1. Cs2RbKH4 (cesium rubidium potassium hydride) (space group Cmmm): HSE06 volume 29.4 Å³ per atom
2. SrPbF6 (strontium lead fluoride) (space group R-3m): PET-MAD-S 1.6+D3(BJ) (machine-learned potential) volume 14.4 Å³ per atom; vs measured: SrPbF6 (P42/mmc): volume = 15.20 Å³/atom (diffraction)
3. rock-salt SrO (space group Fm-3m), at 12 GPa: rigid-ion Morse (force field) volume 15.1 Å³ per atom; vs measured: SrO (Fm-3m) at ambient pressure: volume = 17.18 Å³/atom (diffraction)
4. PdAl4Si (palladium aluminum silicide) (space group R-3m): PET-OMat-S (machine-learned potential) volume 17.8 Å³ per atom
5. Zr2Ni2Sn intermetallic (space group Cmmm): HISS volume 17.3 Å³ per atom; vs measured: Zr2Ni2Sn (P4/mbm): volume = 17.05 Å³/atom (diffraction)
6. anti-CdI2-type Ta2C: r²SCAN+SOC volume 13.8 Å³ per atom; vs measured: volume = 13.77 Å³/atom (293 K, diffraction)
7. NbIrCo4 intermetallic (space group F-43m): PBEsol volume 11.9 Å³ per atom
8. RhCuAl6 intermetallic (space group Fm-3m): HSE06 volume 14.7 Å³ per atom